| Formula | Space group | System | experimental value | Functional | Remark | Result |
|---|---|---|---|---|---|---|
| Ta₃VW₄ | Cmmm, orthorhombic | - | - | PBEsol | - | heat of formation -0.06 eV per atom |
| Ta2Nb | P4/nmm | - | - | PET-OMat-S (machine-learned potential) | - | elastic tensor component C44 6.05 GPa; ν (Hill average) 0.457; polycrystalline longitudinal elastic wave velocity vl 3.830 km s⁻¹; isotropic aggregate VS 1.080 km s⁻¹; Debye temperature from elastic constants 139.2 K |
| CsRbLi4Cl6 | C2/m | - | - | r²SCAN | - | average volume per atom 23.8 Å³ per atom |
| ordered Zn₀.₅Cd₀.₅Te | P4̄m2, tetragonal | periodic 3/3 multilayer | - | HSE06 | - | calculated band gap 1.77 eV |
| RbK₂I₃ | P3̄m1, trigonal | - | - | PBEsol | without LO-TO splitting | highest optical phonon frequency at Γ 127 1/cm |
| Ni₃Sb | Pm3̄m, cubic | - | Ni3Sb (Pmmn): volume = 13.02 Å³/atom (diffraction) | BEEF-vdW | - | average volume per atom 13.2 Å³ per atom |
| ZrPd₂ | I4/mmm, tetragonal | lattice fixed to that of TiPd₂ | - | N12 | without LO-TO splitting | highest optical phonon frequency at Γ 206 1/cm |
| ordered Hg₀.₂₅Cd₀.₇₅Se₀.₂₅Te₀.₇₅ | P3m1, trigonal | - | - | PBEsol | without LO-TO splitting | highest optical phonon frequency at Γ 180 1/cm |
| Nb₂CuCS₂ | P3m1, trigonal | at 2.5 GPa | - | LAK | - | near-Fermi-level density of states (DOS, window half-width ≈ 0.2 eV) 0.234 states/eV per atom |
| Al₂N | R3̄m, rhombohedral | - | - | r2SCAN+D3(BJ) | without LO-TO splitting | highest optical phonon frequency at Γ 608 1/cm |
| Cu2AlGaSTe3 | P1 | - | - | r2SCAN+D3(BJ)-ATM | doubtful: it includes the strain energy of another functional's geometry | ΔE_mix vs. C2 Cu₂Al₂STe₃ and C2 Cu₂Ga₂STe₃ 0.450 meV atom⁻¹ |
| Ca₃BrCl₅ | Amm2, orthorhombic | - | - | MS2 | doubtful: it includes the strain energy of another functional's geometry | heat of formation -2.42 eV per atom |